Calculated properties

[GGA-PBE] orthorhombic TiSiO4 (Cmmm): hole effective mass (harmonic mean over directions) = 1.786 mₑ
[r²SCAN] orthorhombic Al2ScLaO6 (Imm2), +1% axial strain in the [001] direction: lattice constant a = 5.292 Å, b lattice parameter = 7.387 Å, c-axis length = 5.279 Å, density = 5.373 g/cm3, average nearest-neighbor distance = 1.964 Å, shortest Al–neighbor distance in the first coordination shell = 1.868 Å
[GGA-PBE] monoclinic ordered IrGe0.5Si0.5 (P2_1), -0.75% biaxial strain parallel to (001): E_strained − E_unstrained = 1.531 meV/atom, mean biaxial stress (tension positive) = -2.180 GPa
[GGA-PBE] SiC (Imm2) (remark: without LO-TO splitting): highest optical phonon frequency at Γ = 902 cm⁻¹; vs experiment: SiC (3-layer polytype, F-43m): highest zone-centre phonon 795 cm⁻¹ (Raman)
[optB88-vdW] YSc2InN4 (I-4m2): heat of formation = -1.55 eV/atom
[GGA-PBEsol] MoSeTe, free-standing 2D crystal (remark: doubtful): electron affinity χ = 4.15 eV
[SevenNet-l3i5 (machine-learned potential)] orthorhombic ordered Sn0.5Ge0.5O2 (Cmmm), +2% biaxial strain parallel to (001): E_strained − E_unstrained = 7.518 meV/atom, mean biaxial stress (tension positive) = 5.186 GPa
[LDA] orthorhombic ordered Ge0.5Si2.5C (Pmm2), +1% (001) biaxial strain, out-of-plane dimension fixed: DOS within ~0.2 eV of E_F = 0.067 states/eV per atom
[PBE+D3(BJ)] rhombohedral AlGaNSb (R3m), P = 4 GPa: lattice constant a = 3.098 Å, c-axis length = 24.40 Å, density = 5.710 g/cm3, average nearest-neighbor distance = 2.097 Å, shortest Sb–neighbor distance in the first coordination shell = 2.692 Å, maximum first-shell bond length around antimony = 2.692 Å
[MACE-MPA-0 (machine-learned potential)] monoclinic Ni2AuCoGe4 (Pm): wavenumber of the lowest-lying optical phonon at the Brillouin zone centre (negative if imaginary) = 64.76 cm⁻¹
[revPBE] trigonal Ga2NP (P3m1), +3% (0001) biaxial strain, out-of-plane dimension fixed: N(E_F) = 0.088 states/eV per atom
[GGA-PBEsol] monoclinic Ta2ScLaO8 (Cm), -0.75% biaxial strain parallel to (001): E_strained − E_unstrained = 1.131 meV/atom, mean biaxial stress (tension positive) = -1.800 GPa
[PET-OMat-S (machine-learned potential)] rhombohedral Sn4Ni3Pt (R3m): heat of formation = -0.16 eV/atom
[rev-vdW-DF2] tetragonal Sn2PbO3 (P4/nmm), +1.5% axial strain in the [001] direction: lattice constant a = 3.894 Å, c-axis length = 15.09 Å, density = 7.150 g/cm3, average nearest-neighbor distance = 2.267 Å, shortest O–neighbor distance in the first coordination shell = 2.256 Å, maximum first-shell bond length around oxygen = 2.314 Å
[GGA-PBE] tetragonal VHf3O8 (P-4m2): largest single-site spin moment (m_max) = 0.878 μ_B
[r²SCAN] zinc-blende ZnS (F-43m), -1% biaxial strain parallel to (111): lattice constant a = 5.362 Å, density = 4.198 g/cm3, average nearest-neighbor distance = 2.320 Å, shortest Zn–neighbor distance in the first coordination shell = 2.320 Å, maximum first-shell bond length around zinc = 2.328 Å, strain component in the direction normal to (111) = 0.613 %; vs experiment: unstrained ZnS (cubic (-43m), F-43m): density 4.087 g/cm³ (single crystal); unstrained ZnS (cubic, F-43m): a = 5.41 Å (300 K)
[GGA-PBEsol] tetragonal BaTe3 (P-42_1m), +2.4% [100] uniaxial strain, lateral dimensions fixed (remark: without LO-TO splitting): highest optical phonon frequency at Γ = 143 cm⁻¹
[PET-MAD-S 1.6 (machine-learned potential)] orthorhombic Al2In2P3As (Pmm2): volume = 23.6 A^3/atom
[GGA-PBEsol] monoclinic MnCdSe2 (Cm): volume = 25.8 A^3/atom
[r2SCAN+rVV10] rhombohedral SnCuO3 (R32) (remark: doubtful: it includes the strain energy of another functional's geometry): heat of formation = -1.39 eV/atom
[HSE06@PBE] hexagonal GaInSSe (P-6m2): calculated lowest direct bandgap = 1.299 eV
[LDA] orthorhombic ordered WS0.5Se1.5 (Pmn2_1), -1.5% biaxial strain parallel to (001): hole effective mass (harmonic mean over directions) = 0.871 mₑ
[SCAN] tetragonal TiAl2BaO6 (P4/mmm): calculated lowest direct bandgap = 1.026 eV
[GGA-PBE] cubic PdCo (Pm-3m) (remark: doubtful): Fermi-surface average of v_F = 2.396 10⁵ m/s
[GGA-PBEsol] PtPdTe4 (C2/m), -1.6% biaxial strain in the (001) plane: maximum first-shell bond length around palladium = 2.700 Å, strain component in the direction normal to (001) = 1.660 %
[GGA-PBE] wurtzite ZnO (P63mc): wavenumber of the lowest-lying optical phonon at the Brillouin zone centre (negative if imaginary) = 92.39 cm⁻¹
[GGA-PBEsol] wurtzite MgTe (P6_3mc): density = 3.775 g/cm3, average nearest-neighbor distance = 2.788 Å, lattice constant a = 4.562 Å, c-axis length = 7.413 Å, mean bond length between the Mg site and its 4 nearest neighbours = 2.789 Å; vs experiment: density 3.85 g/cm³ (wurtzite), a = 4.52, c = 7.33 Å (wurtzite)
[r²SCAN] tetragonal TiPbO3 (P4mm), -1.6% axial strain in the [110] direction: wavenumber of the lowest-lying optical phonon at the Brillouin zone centre (negative if imaginary) = 98.07 cm⁻¹
[LDA (VWN)] tetragonal TaLaO4 (P-4m2): calculated band gap = 1.95 eV
[GGA-PBEsol] Hg2SSe (Pmc21) (remark: doubtful): heat of formation = -0.18 eV/atom
[TPSS] A15 RhNb3: DOS within ~0.2 eV of E_F = 0.755 states/eV per atom
[MACE-MPA-0 (machine-learned potential)] rhombohedral Co3Mo4 (R3), P = 10 GPa: volume = 12.8 A^3/atom